{"compound": "Ca2 O10 Si2 Sn1 Ti1", "space_group": "No. 2", "method": "HSE06", "computed least direct gap [eV]": 5.09}
{"compound": "As1 Be1 Na1 O4", "space_group": "No. 82", "method": "r²SCANh", "computed least direct gap [eV]": 6.57, "density [g/cm³]": 3.39, "energy above competing phases [meV/atom]": -67}
{"compound": "Ba3 Cl2 O5 Sc2", "space_group": "No. 139", "method": "HSE06", "computed least direct gap [eV]": 5.48}
{"compound": "Tm2O3", "space_group": "Ia-3", "method": "HSE06", "remark": "4f levels left out", "computed least direct gap [eV]": 5.65, "expt.": "band gap = 5.4 eV (optical edge)"}
{"compound": "Ba1 K4 Sb2", "space_group": "No. 166", "method": "HSE06", "computed least direct gap [eV]": 1.38}
{"compound": "rhombohedral BiAlO3", "space_group": "R3c", "method": "HSE06", "computed least direct gap [eV]": 4.08, "computed band gap with spin-orbit coupling [eV]": 3.61}
{"compound": "Na2AgF4", "space_group": "P21/c", "method": "HSE06", "computed least direct gap [eV]": 3.67}
{"compound": "In1 S3 Si1", "space_group": "No. 162", "method": "HSE06", "computed least direct gap [eV]": 2.91, "computed band gap with spin-orbit coupling [eV]": 2.23}
{"compound": "SiClF3", "space_group": "P21", "method": "HSE06", "computed least direct gap [eV]": 8.08}
{"compound": "Rb2 Se4 Te1", "space_group": "No. 12", "method": "HSE06", "computed least direct gap [eV]": 1.79, "computed band gap with spin-orbit coupling [eV]": 1.63}
{"compound": "O6 Sc3 Y1", "space_group": "No. 11", "method": "HSE06", "computed least direct gap [eV]": 4.27}
{"compound": "cristobalite-like GeSe2", "space_group": "No. 122", "method": "HSE06", "computed least direct gap [eV]": 2.71, "expt.": "GeSe2 (P21/c): band gap = 2.5 eV (crystalline)"}
{"compound": "Ca1 I4 Li2", "space_group": "No. 12", "method": "HSE06", "computed least direct gap [eV]": 5.10}
{"compound": "O9 Sc4 Sr3", "space_group": "No. 146", "method": "HSE06", "computed least direct gap [eV]": 5.17, "density [g/cm³]": 4.46, "energy above competing phases [meV/atom]": 37}
{"compound": "MgZrO3", "space_group": "R3c", "method": "r²SCAN0", "computed least direct gap [eV]": 7.70, "computed band gap with spin-orbit coupling [eV]": 7.67, "density [g/cm³]": 4.80, "energy above competing phases [meV/atom]": 53}
{"compound": "wurtzite CoO", "space_group": "P63mc", "method": "r²SCAN+U+rVV10", "computed least direct gap [eV]": 1.26}
{"compound": "fluorite CdF2", "method": "HSE06", "computed least direct gap [eV]": 5.80, "expt.": "smallest direct gap = 8.7 eV"}
{"compound": "Be4 Cd1 Te5", "space_group": "No. 119", "method": "HSE06", "computed least direct gap [eV]": 2.48}
{"compound": "Cd3 Mg2 S4 Te1", "space_group": "No. 119", "method": "HSE06", "computed least direct gap [eV]": 1.87}
{"compound": "Al1 Mg1 N1 O1", "space_group": "No. 29", "method": "HSE06", "computed least direct gap [eV]": 4.33}
{"compound": "Bi2 O21 S6", "space_group": "No. 2", "method": "HSE06", "computed least direct gap [eV]": 6.06}
{"compound": "P2 Rb2 S6", "space_group": "No. 71", "method": "HSE06", "computed least direct gap [eV]": 2.84}
{"compound": "TiV2O4", "space_group": "Fd-3m", "method": "HSE06", "computed least direct gap [eV]": 2.26, "density [g/cm³]": 4.64, "energy above competing phases [meV/atom]": -10}
{"compound": "Hf3GeO8", "space_group": "I-42m", "method": "HSE06", "computed least direct gap [eV]": 6.59}